DFT results

Compound, Space group, Case, Theory, Remark, Result, expt.
tetragonal Au₂Ni₄MnMgN₂, I4/mmm, under biaxial strain of -1% in the (100) plane, DFT (r2SCAN), not the ground state, V/N 11.6 Å3/atom, -
tetragonal SnAlS₂, I4/mcm, -, MACE-MPA-0 (machine-learned potential), -, second-order elastic constant C44 11.46 GPa; polycrystalline Poisson's ratio ν (Hill average) 0.286; isotropic aggregate V_P 3.929 km/s; v_t (polycrystal) 2.149 km/s; Debye temperature from elastic constants 247.8 K, -
rhombohedral GdGaO₃ (gadolinium orthogallate), R3c, -, PBEsol+U, -, largest single-site spin moment (m_max) 6.854 Bohr magnetons, -
orthorhombic Mn₃V₆Ti₂Hf, Immm, -, DFT (PBEsol), -, V/N 13.3 Å3/atom, -
cubic In₂RhIr, Fm3̄m, -, TPSS, -, N(E) within ~0.2 eV of E_F 0.581 states/eV per atom; average band velocity magnitude at E_F 3.916 10⁵ m/s, -
Al8As5Sb3, R3m, -, DFT (PBEsol), -, hole conductivity effective mass (directional harmonic mean) 0.270 m_0; isotropic shear modulus μ (Hill approximation) 34.45 GPa; VRH-averaged elastic modulus E 87.50 GPa; second-order elastic constant C11 114.8 GPa; second-order elastic constant C12 39.46 GPa, -
monoclinic Sn₂Ca₄SeO₇, Pm, -, r2SCANh, -, V/N 14.5 Å3/atom, -
tetragonal Ni₄W, I4/m, -1% axial strain in the [100] direction, CHGNet 0.3.0 (machine-learned potential), -, V/N 11.7 Å3/atom, unstrained Ni4W (I4/m): volume = 11.67 Å³/atom (diffraction)